First-principles data

Calculations on RbPbP [P6_3mc, #186] with PET-MAD-S 1.6+D3(BJ) (machine-learned potential) yield a volume of 32.5 Å³ per atom. With PET-OMat-S (machine-learned potential), we obtain for Cr2FeGa [F-43m, #216] a volume of 12.1 Å³ per atom. Calculations on Y5TiZn6 [Immm] with PBEsol yield a volume of 20.5 Å³ per atom. Calculations on CdSnAs2 [Ama2, #40] with r2SCAN+D3(BJ) yield a volume of 28.1 Å³ per atom. Calculations on InAl3P2SbAs [Cm, #8] (+2% isotropic strain within the (100) plane) with HSE06 yield a volume of 25.0 Å³ per atom. With PBEsol, we obtain for Cd3Zn2Te5 [Cm] (+0.8% biaxial strain in the (100) plane) a volume of 31.5 Å³ per atom. With r2SCAN+rVV10, we obtain for ZnCN2 [R-3m, #166] (+1% [1-100] uniaxial strain) a volume of 10.6 Å³ per atom. In the lab, unstrained ZnCN2 (I-42d) shows a volume of 13.16 Å³/atom (293 K, diffraction). With PET-OMat-S (machine-learned potential), we obtain for Pt5Ag3 [Amm2, #38] (+1% isotropic strain within the (001) plane) a volume of 16.4 Å³ per atom.